Relaxed structures from a DFT study of SiGe (F-43m) with Mg on 1.56% of the Ge sites (3.7×10²⁰ cm⁻³); ordered alloy, periodic array of neutral dopants, at the undoped r2SCAN lattice

They can include metastable forms, forms that only their symmetry keeps from distorting, and reference structures, such as a clean host or a free molecule. Many lattices were held, and may come from another functional.

A doped cell (63 Ge, 1 Mg and 64 Si atoms, net moment 0.8 μB), relaxed in r2SCAN on the undoped crystal's lattice:
128
Lattice="0 11.0936 11.0936 11.0936 0 11.0936 11.0936 11.0936 0" pbc="T T T"
Mg 0 0 0
Ge 2.789 2.789 0.008
Ge 5.547 5.547 -0.001
Ge 8.305 8.305 0.008
Si 4.172 4.172 1.385
Si 6.921 6.921 1.385
Si 1.459 1.459 1.459
Si 9.635 9.635 1.459
Ge 2.789 0.008 2.789
Ge 0.008 2.789 2.789
Ge 5.545 2.772 2.772
Ge 2.772 5.545 2.772
Ge 8.322 5.549 2.772
Ge 5.549 8.322 2.772
Ge 11.086 8.305 2.789
Ge 8.305 11.086 2.789
Si 4.172 1.385 4.172
Si 1.385 4.172 4.172
Si 6.935 4.159 4.159
Si 4.159 6.935 4.159
Si 9.708 6.921 4.172
Si 6.921 9.708 4.172
Si 12.48 9.708 4.158
Si 9.708 12.48 4.158
Ge 5.547 -0.001 5.547
Ge 2.772 2.772 5.545
Ge 8.322 2.772 5.549
Ge -0.001 5.547 5.547
Ge 5.547 5.547 5.547
Ge 11.094 5.547 5.547
Ge 2.772 8.322 5.549
Ge 8.322 8.322 5.545
Ge 13.866 8.321 5.547
Ge 5.547 11.094 5.547
Ge 11.094 11.094 5.545
Ge 8.321 13.866 5.547
Si 6.921 1.385 6.921
Si 4.159 4.159 6.935
Si 9.708 4.172 6.921
Si 1.385 6.921 6.921
Si 6.935 6.935 6.935
Si 12.48 6.932 6.932
Si 4.172 9.708 6.921
Si 9.708 9.708 6.934
Si 15.255 9.707 6.932
Si 6.932 12.48 6.932
Si 12.479 12.479 6.934
Si 9.707 15.255 6.932
Ge 8.305 0.008 8.305
Ge 5.549 2.772 8.322
Ge 11.086 2.789 8.305
Ge 2.772 5.549 8.322
Ge 8.322 5.545 8.322
Ge 13.866 5.547 8.321
Ge 0.008 8.305 8.305
Ge 5.545 8.322 8.322
Ge 11.094 8.319 8.319
Ge 16.64 8.321 8.321
Ge 2.789 11.086 8.305
Ge 8.319 11.094 8.319
Ge 13.868 11.093 8.319
Ge 5.547 13.866 8.321
Ge 11.093 13.868 8.319
Ge 8.321 16.64 8.321
Si 9.635 1.459 9.635
Si 1.459 9.635 9.635
Si 6.921 4.172 9.708
Si 12.48 4.158 9.708
Si 4.172 6.921 9.708
Si 9.708 6.934 9.708
Si 15.255 6.932 9.707
Si 6.934 9.708 9.708
Si 12.481 9.706 9.706
Si 18.029 9.708 9.708
Si 4.158 12.48 9.708
Si 9.706 12.481 9.706
Si 15.253 12.479 9.708
Si 6.932 15.255 9.707
Si 12.479 15.253 9.708
Si 9.708 18.029 9.708
Ge 8.305 2.789 11.086
Ge 5.547 5.547 11.094
Ge 11.094 5.545 11.094
Ge 2.789 8.305 11.086
Ge 8.319 8.319 11.094
Ge 13.868 8.319 11.093
Ge 5.545 11.094 11.094
Ge 11.094 11.094 11.094
Ge 16.642 11.094 11.094
Ge 8.319 13.868 11.093
Ge 13.868 13.868 11.094
Ge 11.094 16.642 11.094
Si 9.708 4.158 12.48
Si 6.932 6.932 12.48
Si 12.479 6.934 12.479
Si 4.158 9.708 12.48
Si 9.706 9.706 12.481
Si 15.253 9.708 12.479
Si 6.934 12.479 12.479
Si 12.481 12.481 12.481
Si 18.029 12.48 12.48
Si 9.708 15.253 12.479
Si 15.255 15.255 12.48
Si 12.48 18.029 12.48
Ge 8.321 5.547 13.866
Ge 5.547 8.321 13.866
Ge 11.093 8.319 13.868
Ge 8.319 11.093 13.868
Ge 13.868 11.094 13.868
Ge 11.094 13.868 13.868
Ge 16.64 13.866 13.866
Ge 13.866 16.64 13.866
Si 9.707 6.932 15.255
Si 6.932 9.707 15.255
Si 12.479 9.708 15.253
Si 9.708 12.479 15.253
Si 15.255 12.48 15.255
Si 12.48 15.255 15.255
Si 18.028 15.253 15.253
Si 15.253 18.028 15.253
Ge 8.321 8.321 16.64
Ge 11.094 11.094 16.642
Ge 13.866 13.866 16.64
Ge 16.64 16.64 16.64
Si 9.708 9.708 18.029
Si 12.48 12.48 18.029
Si 15.253 15.253 18.028
Si 18.028 18.028 18.028
